DFT results

crystal & symmetry & system & observed & theory & remark & result \\
\hline
Ge$_2$BiSb$_3$Te$_8$ & R3m, #160 & -0.5% biaxial strain in the (0001) plane & - & PET-MAD-S 1.6 (machine-learned potential) & - & volume per atom 30.2 Å^3/atom \\
MnFePt3Ni3 & P-4m2 & +3% biaxial strain in the (001) plane, other dimensions held & - & r2SCAN meta-GGA & - & computed band gap E$_g$ 0.00 eV \\
Pd$_2$Se$_3$S & P2$_1$, #4 & -0.5% uniaxial strain along [010] & - & rev-vdW-DF2 & doubtful & electronic density of states near the Fermi level (within about 0.4 eV) 0.204 states/eV per atom \\
FeMnBr$_6$ & R3, #146 & +1.2% biaxial strain in the (0001) plane & - & rev-vdW-DF2 & - & volume per atom 26.9 Å^3/atom \\
Si$_5$C$_3$Ge$_2$ & R3m, #160 & - & - & DFT-LDA & doubtful: the k-mesh, or the interpolation on it, may be too coarse & electronic density of states near the Fermi level (within about 0.2 eV) 0.214 states/eV per atom \\
Au1 I1 Te2 & Pmma & biaxial ε_∥ = +1.5%, (010) plane & - & DFT (PBEsol) & - & energy difference ΔE with respect to the unstrained lattice 2.394 meV per atom; average of the two in-plane principal stresses (tension taken as positive) 0.876 GPa \\
RhGe & Pm$\bar{3}$m, #221 & - & RhGe (P213): band gap = 0 eV (metallic, no gap) & PW91 & - & computed band gap E$_g$ 0.00 eV \\
GeSi$_2$ & C2/m, #12 & - & - & AM05 & - & computed band gap E$_g$ 0.41 eV \\
ZrHf$_4$O$_{10}$ & C2/m, #12 & - & - & DFT (PBEsol) & - & volume per atom 10.6 Å^3/atom \\
HgSiNP & P3m1 & +0.75% uniaxial strain along [11-20] & - & rSCAN & - & volume per atom 17.3 Å^3/atom \\
AlGaAsSb & R3m, #160 & +1% biaxial strain in the (0001) plane & - & PET-MAD-S 1.6+D3(BJ) (machine-learned potential) & - & volume per atom 25.8 Å^3/atom \\
ZnCdMg$_6$O$_8$ & P2/m, #10 & +1% biaxial strain in the (010) plane & - & vdW-DF-C09 & - & energy difference ΔE with respect to the unstrained lattice 2.143 meV per atom; average of the two in-plane principal stresses (tension taken as positive) 3.337 GPa \\
GeSi$_5$N$_8$ & I$\bar{4}$, #82 & +3% biaxial strain in the (100) plane & - & HSE06@PBE & - & computed E$_g$^dir 5.070 eV \\
Ga$_2$TeSe & R3m, #160 & -0.75% biaxial strain in the (0001) plane & - & r²SCAN+D3(BJ) & - & volume per atom 27.2 Å^3/atom \\
Zr$_2$Sr$_2$O$_3$Te$_3$ & Pmmm, #47 & - & - & DFT (PBE) & - & ΔH$_f$ -1.75 eV/atom \\
β-AlLi & Fd$\bar{3}$m, #227 & +2% biaxial strain in the (111) plane, other dimensions held & - & MACE-MPA-0 (machine-learned potential) & - & min. optical phonon freq. at Γ (imag. as negative) 232.7 cm⁻¹ \\
La2Mn3Ir3Ge4 & P2/m & -1.5% biaxial strain in the (001) plane & - & r2SCAN meta-GGA & - & electronic density of states near the Fermi level (within about 0.4 eV) 0.504 states/eV per atom; spin polarization near E$_F$ -21.67 %; maximum site-projected spin moment 3.009 Bohr magnetons \\
NbBi$_2$LiO$_6$ & Pm, #6 & +1% biaxial strain in the (010) plane & - & DFT (PBEsol) & doubtful & effective mass of electrons 0.89 m_e \\
AlAg$_2$Li & P4/mmm, #123 & +1% biaxial strain in the (001) plane & - & DFT (PBE) & - & computed band gap E$_g$ 0.00 eV \\
TaSiC$_2$ & R3m, #160 & - & - & vdW-DF & doubtful: it includes the strain energy of another functional's geometry & ΔH$_f$ 0.00 eV/atom \\
vacancy-ordered double perovskite HfCs$_2$Cl$_6$ & - & - & optical gap = 5.6 eV (powder, photoluminescence excitation maximum of the intrinsic 375 nm emission) & TPSS & - & computed band gap E$_g$ 4.42 eV \\
ReNbS$_2$Se$_2$ & P3m1, #156 & - & - & PBE+D3(BJ) & - & D$_{calc}$ 7.352 g/cc; average distance from each atom to its closest neighbor 2.466 Å; cell length a 3.312 Å; c-axis lattice parameter 11.92 Å; average of the 6 shortest interatomic distances from the Re site 2.459 Å \\
Zn$_5$HgSe$_6$ & Pm, #6 & -1% biaxial strain in the (001) plane & - & DFT-LDA & - & volume per atom 22.5 Å^3/atom \\
Y$_2$O$_2$Se & P$\bar{3}$m1, #164 & +2% uniaxial strain along [0001] & - & DFT (PBE) & - & avg. transverse strain ε$_T$ -0.509 % \\